Computed values

ZnHgS2 (space group P-4m2) was studied in PET-MAD-S 1.6+D3(BJ) (machine-learned potential), where its shear modulus (VRH average) equals 19.64 GPa, its Young's modulus (Voigt–Reuss–Hill average) equals 53.69 GPa, its elastic stiffness constant C11 equals 101.0 GPa, its elastic stiffness constant C12 equals 38.41 GPa, its elastic stiffness constant C13 equals 60.00 GPa and its elastic stiffness constant C33 equals 87.78 GPa. Within GFN1-xTB (tight binding), SnSi3CGe3 (space group Cm) (+2.4% [001] uniaxial strain) is found to have an elastic strain energy of 3.597 meV/atom and a uniaxial tensile stress (negative in compression) of 2.389 GPa. BaSrO4 (space group I422) was studied in r2SCAN, where its hole conductivity effective mass (directional harmonic mean) equals 1.344 mₑ. TiAl (space group P-6m2) (-0.8% biaxial strain in the (11-20) plane) was studied in PBE (remark: without LO-TO splitting), where its maximum zone-center phonon frequency (no LO-TO splitting) equals 343 cm^-1. Tl2Ag2SnS4 (space group Ibam) was studied in PBEsol, where its density ρ equals 6.727 g/cc, its avg. NN distance r_NN equals 2.605 Å, its lattice constant a equals 5.612 Å, its length of lattice vector b equals 11.52 Å, its lattice parameter c equals 13.31 Å and its Ag-site bond length averaged over the 6 nearest neighbours equals 2.735 Å. B2 ruthenium monosilicide (-4.5% [001] uniaxial strain) was studied in RPBE, where its lowest optical phonon frequency at Γ (imaginary shown as negative) equals 237.3 cm^-1. RbSrMnO3 (space group Cmce) was studied in PBE+U, where its E_f equals -2.2 eV/atom. Within SevenNet-l3i5+D3(BJ) (machine-learned potential), GeSi3O8 (space group Cmmm) is found to have a cell volume per atom of 8 Å^3/atom. Within HSE06@PBE, Pb2ZrSnO6 (space group P4/mmm) is found to have a calculated lowest direct band-gap energy E_dir of 3.538 eV. Within PBE+SOC, La2Pd4Ga3Al3 (space group P6/mmm) is found to have a calculated energy band gap of 0.0 eV. A sheet of HgSiCSe (both in-plane lattice constants changed by +3%) was studied in PBEsol+SOC, where its work function φ equals 4.5 eV. Within PET-OMAD-S (machine-learned potential), C40 tantalum disilicide is found to have a cell volume per atom of 14 Å^3/atom. In the lab, it shows a volume of 14.47 Å³/atom (diffraction). Within r2SCAN, BeTeO4 (space group I-4) ([100]–[001] shear strain: +1.8%) is found to have a calculated lowest direct band-gap energy E_dir of 3.755 eV. hexagonal lanthanum(III) oxide (space group P-3m1) (+3% biaxial strain in (0001), no Poisson relaxation) was studied in r2SCAN, where its low-frequency dielectric constant equals 40. In the lab, unstrained La2O3 (P-3m1) shows a static permittivity of 30 (approximate value). TiNbMo2 (space group Imm2) (+1.6% [100] uniaxial strain) was studied in SCAN, where its density of electronic states g(E) within roughly 0.2 eV on either side of the Fermi level equals 0.809 states/eV per atom and its mean Fermi velocity ⟨v_F⟩ equals 4.333 10⁵ m/s. PbSrTa2O6 (space group P4/mmm) was studied in r2SCAN, where its lattice constant a equals 4.037 Å, its lattice parameter c equals 8.109 Å, its density ρ equals 9.459 g/cc, its avg. NN distance r_NN equals 2.180 Å, its shortest bond length from O to its first coordination sphere equals 2.006 Å and its largest O–ligand distance in the first coordination shell equals 2.048 Å. SnSi2O6 (space group C222) (lattice parameters set to GeSi2O6 values) was studied in PBE (remark: without LO-TO splitting), where its maximum zone-center phonon frequency (no LO-TO splitting) equals 1240 cm^-1. Within MACE-MPA-0 (machine-learned potential), Hg2Zn2S3Se (space group P3m1) is found to have a shear modulus (VRH average) of 19.95 GPa, a Young's modulus (Voigt–Reuss–Hill average) of 53.23 GPa, an elastic stiffness constant C11 of 78.86 GPa, an elastic stiffness constant C12 of 40.87 GPa, an elastic stiffness constant C13 of 35.45 GPa and an elastic stiffness constant C33 of 102.4 GPa. Within PBE, PbSn3Ge4 (space group Amm2) is found to have a cell volume per atom of 31 Å^3/atom. HfGeSi2O8 (space group I-4m2) (+2% biaxial strain in the (110) plane) was studied in PBEsol, where its hole conductivity effective mass (directional harmonic mean) equals 1.835 mₑ, its elastic strain energy equals 7.688 meV/atom and its half-trace of the in-plane stress tensor (compression negative) equals 6.177 GPa. Within PBEsol, RbLaPdO3 (space group Imm2) is found to have a density ρ of 6.710 g/cc, an avg. NN distance r_NN of 2.161 Å, a lattice constant a of 3.704 Å, a length of lattice vector b of 4.008 Å, a lattice parameter c of 12.63 Å and a La-site bond length averaged over the 3 nearest neighbours of 2.382 Å. Al2PBi (space group R-3m) ((0001)-plane biaxial strain: +2.4%) was studied in PBEsol, where its lattice constant a equals 3.779 Å, its lattice parameter c equals 20.31 Å, its density ρ equals 5.830 g/cc, its avg. NN distance r_NN equals 2.665 Å, its shortest bond length from Bi to its first coordination sphere equals 2.998 Å and its largest Bi–ligand distance in the first coordination shell equals 2.998 Å. A sheet of MoSSe was studied in HSE06@PBE, where its calculated lowest direct band-gap energy E_dir equals 2.011 eV. TiGe3O8 (space group C2/m) ((010)-plane biaxial strain: -1%) was studied in PBEsol, where its m_e* equals 1.25 mₑ. rhombohedral perovskite lanthanum chromium oxide (+1.5% [0001] uniaxial strain) was studied in PBE, where its calculated lowest direct band-gap energy E_dir equals 1.697 eV. Measurements on unstrained LaCrO3 (Pnma) find a band gap of 3.21 eV (powder). A sheet of Hf3S4Se2 (uniaxial strain of -0.5% in the sheet plane, transverse to the shortest primitive vector) was studied in SevenNet-0 (machine-learned potential), where its elastic strain energy equals 0.169 meV/atom and its 2D uniaxial stress σ (positive in tension) equals -0.277 N/m. RuNi3Ge2Si2 (space group Pm) was studied in MACE-MPA-0 (machine-learned potential), where its cell volume per atom equals 13 Å^3/atom. Within WC, WMoSi2C4 (space group P3m1) (ordered, space group P3m1, 10% unlike pairs) (remark: doubtful: it includes the strain energy of another functional's geometry) is found to have a relative energy vs. the P3m1 ordering with 20% heteroatomic pairs of 14.80 meV/atom. Within MACE-MPA-0 (machine-learned potential), HGaO2 (space group P213) is found to have an E_f of -1.6 eV/atom. In experiments on HGaO2 (Pnma), the formation enthalpy is -705.1 kJ/mol (powder, from solubility measurements and heat-capacity entropy). Within MACE-MPA-0 (machine-learned potential), CoPt7Ni6 (space group C2/m) (+1% uniaxial strain along [001]) is found to have a cell volume per atom of 13 Å^3/atom. ZrGeSi2O8 (space group C2/m) was studied in PBEsol, where its density ρ equals 5.109 g/cc, its avg. NN distance r_NN equals 1.829 Å, its lattice constant a equals 8.790 Å, its length of lattice vector b equals 5.810 Å, its lattice parameter c equals 4.431 Å and its β (conventional cell) equals 91.66 degrees. A sheet of indium(II) sulfide was studied in LAK, where its calculated energy band gap equals 2.4 eV.